Calculated properties

Crystal  Symmetry  Case  observed  Theory  Result
strontium boride  Pm-3m  -1.5% uniaxial strain along [110]  -  PBEsol  lowest zone-center optical phonon frequency (negative if imaginary) 150.9 1/cm
In5As2P2Sb  P1  P1 order with 56% unlike pairs  -  r2SCAN  cell volume per atom 28.5 Å^3/atom
Heusler Co2MnGa  Fm-3m  -  -  LDA  cell volume per atom 10.9 Å^3/atom
K2Mg2SbBi  P4mm  -  -  PET-OMAD-S (machine-learned potential)  lowest zone-center optical phonon frequency (negative if imaginary) 61.44 1/cm
selenious anhydride  Pmc21  -2% biaxial strain in the (010) plane  unstrained SeO2 (P42/mbc): refractive index 1.76 (at 589 nm)  GAM  photon energy at which the absorption coefficient reaches 10 μm⁻¹ 4.276 eV; R(589 nm) 13.69 %; n(589 nm) 2.174; imaginary part of the refractive index at 589 nm 0.000; n(193 nm) 2.004; imaginary part of the refractive index at 193 nm 1.466
TiAu4  I4/m  +3% uniaxial strain along [110]  -  HSE12  calculated band gap E_g 0.00 eV
Fr2KInCl6  Fm-3m  -  -  TPSSh  calculated band gap E_g 4.76 eV
Cu5SnSi  P4/mmm  -  -  PBEsol  E_f -0.01 eV atom⁻¹
CsCrSb2S7  C2  -  -  HISS  calculated band gap E_g 3.01 eV
carbon dioxide  P42/mnm  at 1 GPa  -  HISS  calculated band gap E_g 9.40 eV
TbPdAl5  P4/mmm  -  -  HSE06  elastic tensor component C13 49.31 GPa; elastic tensor component C33 209.5 GPa; elastic tensor component C44 60.08 GPa; largest atomic spin magnetic moment 6.089 Bohr magnetons; Poisson's ratio ν_H in the Hill approximation 0.213; polycrystalline longitudinal elastic wave velocity v_l 5.953 km/s
C10H15N3O8  P1  at 2 GPa  C10H15N3O8 (P1) at ambient pressure: volume 8.78 Å³/atom (291 K, diffraction)  r2SCAN+D3(BJ)  cell volume per atom 7.7 Å^3/atom
CdZn2O3  I-4m2  -  -  HSE06@PBE  calculated E_g^dir 1.722 eV
LaNi  P63/mmc  -  -  LDA  electronic density of states near the Fermi level (within about 0.2 eV) 0.927 states/eV per atom; ⟨v_F⟩ 3.713 10⁵ m/s
NbPt3  P21/m  -  -  PBEsol+DMFT  calculated band gap E_g 0.00 eV
dicadmium stannate  C2/m  -  -  r2SCANh  calculated band gap E_g 1.71 eV